Q: What does DFT (r2SCAN) give for Ca₂MgS₃ [P3̄m1]?
A: The unit-cell parameter a is 3.914 Å, the unit-cell parameter c is 9.596 Å, the density ρ is 2.617 g/cm³ and the mean distance to the closest neighbouring atom is 2.744 Å.

Q: What does DFT (PBEsol) give for Mg₃RhGa₂ [Immm] (-1% uniaxial strain along [100])?
A: The mean atomic volume is 17.7 Å^3/atom.

Task: estimate the DFT (PBEsol) result for TaNbW₂ [Fm3̄m].
Answer: bulk modulus B 259 GPa

Q: What does hybrid DFT (HSE06) give for AgAlO2 [P63/mmc]?
A: The mean atomic volume is 11.0 Å^3/atom.
Experiment gives it a volume of 11.09 Å³/atom (diffraction).

Task: estimate the DFT (r2SCAN) result for Ba₂GaNbO₆ [Fm3̄m] (-3% biaxial strain in the (111) plane) (remark: without LO-TO splitting).
Answer: highest optical phonon frequency at Γ 817 cm⁻¹

Task: estimate the MS2 result for WMo₂Mn [F4̄3m].
Answer: mean atomic volume 14.4 Å^3/atom

Q: What does SOGGA give for polonium(IV) oxide (PoO₂) [Fm3̄m] (+2% biaxial strain in the (001) plane)?
A: The wavenumber of the lowest-lying optical phonon at the Brillouin zone centre (negative if imaginary) is 92.04 cm⁻¹.

Task: estimate the hybrid DFT (HSE06) result for TiZn5Sb [P4/mmm].
Answer: theoretical band gap 0.00 eV

Task: estimate the DFT (LDA) result for TaAu₅ [C2/m] (at 12 GPa).
Answer: density of states within about 0.2 eV of the Fermi energy 0.426 states/eV per atom

Task: estimate the vdW-DF3-opt1 result for GePbSi2C3Sn [Cm].
Answer: formation enthalpy 0.60 eV per atom

Q: What does DFT (r2SCAN) give for PbSi₃Ge₄ [R3m] (remark: metallic, and in good metals electrons carry most of the heat; the lattice part leaves out scattering by electrons, so may be too high)?
A: The wavenumber of the lowest-lying optical phonon at the Brillouin zone centre (negative if imaginary) is 35.96 cm⁻¹, the orientation-averaged phonon thermal conductivity at 300 K is 11.79 W/m·K, the phonon thermal conductivity perpendicular to the c-axis at 300 K is 15.97 W/m·K and the average lattice thermal conductivity of the isotopically pure crystal at 300 K is 14.26 W/m·K.

Q: What does DFT (PBEsol) give for BaSnHgO₂Cl₂ [Cm] (remark: doubtful)?
A: The mean atomic volume is 22.3 Å^3/atom.

Q: What does PET-OMat-S (machine-learned potential) give for Ag₃Sc₂InSe₆ [C2/m]?
A: The formation enthalpy is -0.80 eV per atom.

Q: What does PET-MAD-S 1.6 (machine-learned potential) give for Y2SbTe [R-3m]?
A: The Voigt–Reuss–Hill shear modulus is 31.02 GPa, the E_Hill is 78.89 GPa, the elastic constant C11 is 101.5 GPa, the elastic constant C12 is 30.78 GPa, the elastic constant C13 is 42.96 GPa and the elastic constant C33 is 82.04 GPa.

Task: estimate the DFT (PBEsol) result for Ni₂AlSi₂ [P3̄m1].
Answer: formation enthalpy -0.49 eV per atom

Task: estimate the DFT (r2SCAN) result for NbWO₄ [Pm] (remark: doubtful: it includes the strain energy of another functional's geometry).
Answer: enthalpy of mixing ΔH_mix from the R3m end members NbO₂ and WO₂ -1.432 meV per atom

Task: estimate the EAM (force field) result for Co₇Au [Fm3̄m] (remark: without LO-TO splitting).
Answer: highest optical phonon frequency at Γ 282 cm⁻¹

Task: estimate the DFT (r2SCAN) result for CoRhIn₂O₈ [P1̄].
Answer: net magnetization 0.33 Bohr magnetons per atom

Q: What does hybrid DFT (HSE06) give for BaSc₂O₂ [I4/mmm]?
A: The formation enthalpy is -2.37 eV per atom.

Task: estimate the DFT (PBEsol) result for TiCuAg [I4mm].
Answer: density of states within about 0.2 eV of the Fermi energy 0.631 states/eV per atom, average Fermi velocity 2.170 10⁵ m/s, spin polarization P close to the Fermi level -2.59 %, elastic constant C11 155.1 GPa, elastic constant C12 159.6 GPa and elastic constant C13 111.5 GPa

Q: What does DFT (r2SCAN) give for Ag2CuSbSe4 [I-42m]?
A: The density of states within about 0.4 eV of the Fermi energy is 0.288 states/eV per atom.

Task: estimate the PET-OMat-S (machine-learned potential) result for Sc₂HfAg [P4/mmm].
Answer: mean atomic volume 21.7 Å^3/atom

Q: What does PET-OMat-S (machine-learned potential) give for Au₃Pd₂In [P6̄m2]?
A: The formation enthalpy is -0.14 eV per atom.

Task: estimate the PET-OMAD-S (machine-learned potential) result for MgTi₅ [P6̄m2] (remark: without LO-TO splitting).
Answer: highest optical phonon frequency at Γ 283 cm⁻¹

Q: What does DFT (r2SCAN) give for Ni₅Sn [R32]?
A: The density of states within about 0.2 eV of the Fermi energy is 1.265 states/eV per atom.

Q: What does evGW0@PBEsol give for Cs₂Rb₂OIBr [I4mm]?
A: The theoretical band gap is 2.83 eV.

Task: estimate the hybrid DFT (HSE06) result for HfPdAgSn [F4̄3m] (on the lattice of HfPdAgAl).
Answer: theoretical band gap 0.00 eV

Task: estimate the hybrid DFT (HSE06) result for PbLaKSeTe₂ [Cmcm] (on the lattice of PbLaAgSeTe2).
Answer: theoretical lowest direct band-gap energy E_dir 1.583 eV

Task: estimate the PET-OMat-S (machine-learned potential) result for TiRh₄Zn₂Mg [P4/mmm].
Answer: formation enthalpy -0.62 eV per atom

Q: What does DFT (r2SCAN) give for Pb2GeSiS8 [C2/m]?
A: The formation enthalpy is -0.09 eV per atom.

Task: estimate the SevenNet-0 (machine-learned potential) result for Tl₃OI [Pm3̄m].
Answer: formation enthalpy -0.55 eV per atom

Q: What does DFT (PBEsol) give for In₄AlSb₃P₂ [Cm]?
A: The mean atomic volume is 29.5 Å^3/atom.